Calculations on Mn2HTeBr (I4mm, No. 107) with r2SCAN+rVV10 yield a net magnetic moment μ of 0.00 Bohr magnetons per atom. With HSE06, we obtain for FeGaAlRhO6 (P3m1, No. 156) an average volume per atom of 10.1 Å³ per atom. Calculations on La2Fe3Ga14 (I4mm, No. 107) with r2SCAN yield an E_f of -0.34 eV per atom. With r2SCAN, we obtain for the (10-12) facet of RbK2Na6Sb3 (P-3m1, No. 164) a surface formation energy of 0.37 J/m². Calculations on gadolinium oxide (R-3c, No. 167) with r2SCAN yield an average volume per atom of 15.3 Å³ per atom. In the lab, Gd2O3 (Ia-3) shows a volume of 15.70 Å³/atom (diffraction). Calculations on ZnScInSe4 (C2/c) with r2SCAN+rVV10 yield an average volume per atom of 25.2 Å³ per atom. Calculations on SnGe2Sb (I41/a) with r2SCAN+rVV10 yield an E_f of 0.06 eV per atom. With r2SCAN+rVV10, we obtain for LiYTeS (R3m, No. 160) a density of 4.41 g/cm^3, a signed distance to the hull of all other phases (positive above) of 41 meV/atom and a cohesion energy of 4.68 eV per atom. Calculations on TiBN2 (Pmc21, No. 26) with r2SCAN yield a density of 4.13 g/cm^3, a signed distance to the hull of all other phases (positive above) of 373 meV/atom, a cohesion energy of 6.40 eV per atom and a Fermi-level density of states of 0.14 per eV per atom. Calculations on CuZr2MoN4 (P321, No. 150) with r2SCAN yield a net magnetic moment μ of 0.00 Bohr magnetons per atom. With r2SCAN+U, we obtain for LaNi2O3(NO2) (I-42m, No. 121) a net magnetic moment μ of 0.00 Bohr magnetons per atom. Calculations on Pb3TiO4 (P4/ncc, No. 130) with r2SCAN+U+rVV10 yield an average volume per atom of 19.1 Å³ per atom. With r2SCAN+rVV10, we obtain for Au2O3Se3S (P1, No. 1) a density of 6.75 g/cm^3, a signed distance to the hull of all other phases (positive above) of -16 meV/atom and a cohesion energy of 3.61 eV per atom. Calculations on Mn11Si9N20 (I-4, No. 82) with r2SCAN yield a net magnetic moment μ of 0.07 Bohr magnetons per atom. Calculations on the (100) facet of Ba(O2)Cl (P-4m2, No. 115) with r2SCAN (remark: perhaps lowered by a distortion) yield a surface formation energy of 0.23 J/m². Calculations on the (221) facet of Be4SiN4 (P-43m, No. 215) with r2SCAN (remark: may be polar) yield a surface formation energy of 2.19 J/m².